formula	space group	case	functional	remark	result	experiment
Ag₃Sc₂AlO₆	C2/m	-	r2SCAN+rVV10	-	conduction-band effective mass 0.56 m0	-
Mn₂Fe	C2/c	-	r2SCAN	-	D(E) averaged from about 0.2 eV below to about 0.2 eV above EF 1.018 states/eV per atom	-
rhombohedral Bi2Te3	R-3m	-	HSE06+D3(BJ)	-	calculated max. energy gap near EF 0.717 eV; calculated energy separation between the highest filled and lowest empty states 0.717 eV	band gap 0.13 eV (rhombohedral tetradymite, earlier experiments)
Ge3SeTe2	P3m1	(11-20) surface, 4.1 Å film	r2SCAN	-	calculated Eg (direct) 1.178 eV	-
Pd₇ZnAs₂Te₂	I4/mmm	neutral Pd vacancy (6-fold site), 24-atom host supercell	r2SCAN+rVV10	-	D(E) averaged from about 0.4 eV below to about 0.4 eV above EF 0.472 states/eV per atom	-
MgZr₃	P4/mmm	neutral Zr vacancy (next to 12 Zr), 36-atom simulation cell, Mg-rich chemical potentials	mBEEF	doubtful: it includes the strain energy of another functional's geometry	energy of formation 2.70 eV	-
TiTaPt₂Al₄	Pmm2	neutral Al vacancy (site 3 of 4), 32-atom cell, μi = μi(pure element)	r2SCAN	-	energy of formation 2.23 eV	-
Bi₄Se₃O₄	Amm2	-	LDA	doubtful: it includes the strain energy of another functional's geometry	formation energy from the elements -1.01 eV atom⁻¹	-
SrPt2In3	Cmcm	-	r2SCAN+SOC	-	D(E) averaged from about 0.4 eV below to about 0.4 eV above EF 0.340 states/eV per atom	-
Ir₄AlIn₂Sn₃	P2/m	-	PET-OMat-S (machine-learned potential)	-	shear modulus (VRH average) 49.81 GPa; E_VRH 132.8 GPa; max. Γ phonon freq. (computed cell) 292.1 1/cm; mixing enthalpy with respect to P2/m Ir₄In₃Sn₃ and P2/m Ir₄Al₃Sn₃ -21.64 meV atom⁻¹; Hill-averaged Poisson ratio 0.333; polycrystalline P-wave velocity 4.094 km/s	-
Sc₂Zn₃Si	Fmmm	neutral Sc vacancy (next to 2 Sc, 2 Si and 10 Zn), 36-atom host supercell	HISS	-	D(E) averaged from about 0.4 eV below to about 0.4 eV above EF 0.394 states/eV per atom	-
Mo₃S₃SeTe₂	Cm	-	HSE06+D3	-	calculated Eg 1.24 eV	-
MAX-phase Ti₂GaC	-	(101̄0) face, thickness t = 7.9 Å	HSEsol	-	vacuum work function 3.93 eV	-
Fe₅Co₃Pd₂	C2/m	-	r2SCAN	-	Pd–neighbour distance averaged over the 12 closest atoms 2.651 Å	-
In₄Bi₃SbS₈	R3̄m	-	MACE-MPA-0 (machine-learned potential)	-	C44 8.13 GPa; max. Γ phonon freq. (computed cell) 314.9 1/cm; Hill-averaged Poisson ratio 0.371; polycrystalline P-wave velocity 4.005 km/s; polycrystalline shear wave velocity 1.812 km/s; Debye temperature (elastic) 205.6 K	-
PtRh₂S₄	I4₁/amd	Bi incorporated on the S sublattice, sublattice concentration 1/16	HSE06	-	energy of substitution 1.82 eV	-
Sn4GeSe10	P-3m1	Sb substituting for Sn (site 2 of 2), 1 in 12	HSE06+D3(BJ)	-	calculated max. energy gap near EF 0.480 eV; calculated energy separation between the highest filled and lowest empty states 0.000 eV	-
Hf4NbC5	I4/m	(100) surface, 14.5 Å film	r2SCAN	-	surface energy 2.57 J/m²	-
Cd₃Hg₂SeTe₄	R3m	(112̄0) face, thickness t = 9.1 Å	PBEsol	-	ionization potential 5.18 eV	-
Hg₂MgZnSe₄	I4̄	-	WC	-	formation energy from the elements -0.59 eV atom⁻¹	-
hexagonal YGaO3	P63cm	Ti substituting for Y (site 1 of 2), 1 in 6	r2SCAN	doubtful: the run may have ended in a false, metastable or unconverged electronic or spin state	energy of substitution 2.65 eV	-
NiSe₂O₅ (nickel diselenite)	C2/c	neutral O vacancy (site 1 of 3), 32-atom cell, μi = μi(pure element)	PBEsol	-	energy of formation 1.62 eV	-
Cd₃S₂Te	P6₃mc	(101̄0) face, thickness t = 11.1 Å	Stillinger-Weber (force field)	-	surface energy 0.61 J/m²	-
FeCoGaSi	F-43m	(110) surface, 3.9 Å film	HSE06	-	calculated Eg 0.00 eV	-
NbMoS₃Se	Cm	-	r2SCAN+D3(BJ)	-	net magnetization 0.08 μ_B/atom	-
TiNiCu₂	P2₁/m	(010) face, thickness t = 7.5 Å	LDA	doubtful: it includes the strain energy of another functional's geometry	surface energy 2.24 J/m²	-
scheelite scandium vanadate	-	Nb incorporated on the Sc sublattice, sublattice concentration 1/8	PBEsol+SOC	-	total spin moment per cell 1.998 μ_B; max. atomic spin moment ms 0.794 μ_B; maximum magnitude of the site-projected orbital moment 0.004 μ_B	-
MgZn3Te4	-	(11-20) film, about 11 Å thick, with Se for the outermost Te	HISS	-	calculated Eg 3.26 eV	-
Pd₃Sb₂S₂	I2₁3	neutral Sb vacancy, 28-atom cell, μi = μi(pure element)	MS1	-	energy of formation 0.77 eV	-
CdSnO3	Pnma	(100) surface, 8.4 Å film	r2SCAN+D3(BJ)-ATM	-	calculated Eg (direct) 1.493 eV	bulk CdSnO3 (Pnma): band gap 3.0 eV (powder)
Mo₄S₇Te	Cm	neutral S vacancy (site 4 of 7), 24-atom host supercell	optB88-vdW	-	calculated energy separation between the highest filled and lowest empty states 0.158 eV	-
Ag2CuPS4	I-4	(100) surface, 11.1 Å film	r2SCAN	-	surface energy 0.41 J/m²	-